crystal  space group  system  functional  volume [Å³/atom]  expt.
Ba₂Sr₄Al₃Sb₃O₁₈  P3̄m1  -  r2SCAN  12.5  -
PdAsS  P2₁3  -  r2SCAN  17.9  volume 17.56 Å³/atom (diffraction)
orthorhombic NdGaO₃  -  ISPIN = 1  r2SCAN  11.6  NdGaO3 (Pnma): volume 11.44 Å³/atom (diffraction)
CaNi₄B  P6/mmm  -  PBEsol  12.0  volume 12.68 Å³/atom (diffraction)
V₅O₈(PO₄)₃  P4/n  -  HSE06  13.1  -
GeNb₂O₆  C2/c  -  PBEsol  12.7  -
PbLu₆Bi₉Te₂₄  Cm  -  r²SCAN+rVV10  34.2  -
ZnWO₄  F4̄3m  -  HSE06  25.9  ZnWO4 (P2/c): volume 11.07 Å³/atom (293 K, diffraction)
GaMoO2  P2/c  -  r2SCAN  11.5  -
TaVMo₄  Cmmm  -  r2SCAN  15.6  -
Zn₁₀InGa₃O₁₆  P2/m  -  r2SCAN  11.5  -
Zn2GaSbN4  Pna21  -  r²SCAN+rVV10  12.3  -
ZrZnGa₂₂As₂₄  I4̄m2  -  r2SCAN  23.0  -
Sn₁₆OTe₁₅  Im3̄m  -  HSEsol  29.7  -
Ag3BiS3  R3c  -  HSE06  23.7  -
Ti₂W₅N₈  Cmmm  -  LDA  11.3  -
Cd3I5  C2/m  -  r²SCAN+rVV10  36.9  -
LuZnGaO₄  P2/m  -  r2SCAN  11.9  -
Pr₃SbSe₃  I4₁32  -  r²SCAN+rVV10  33.4  -
wolframite-type ScTaO₄  -  -  HSE06  11.6  -
CaNi₄O₈  P6₃/mmc  -  r²SCAN+U+rVV10  11.8  -
K₂ZnZrSe₄  Cm  -  r²SCAN+rVV10  26.1  -
Mg₃HgTe₈  R3̄  -  r²SCAN+rVV10  29.6  -
Cs2Al4Sb3Te2I  P-4m2  -  r²SCAN+rVV10  34.2  -
CoTe  P6₃/mmc  -  r2SCAN  18.7  -
Ta8N13  Pmm2  -  r2SCAN  13.0  -
Ta₂WB₂C₂  P6̄m2  -  r2SCAN  10.1  -
CdGaAlSe₄  I4̄  -  r²SCAN+rVV10  25.5  -
YGa₃  P6₃/mmc  -  r2SCAN  19.2  -
Zn₂₄Se₆S₁₇  I4̄m2  -  r2SCAN  20.7  -
BeSnP₂  P4̄m2  -  r²SCAN+rVV10  19.9  -
SrAu₂SiS₄  I222  -  r2SCAN  23.8  -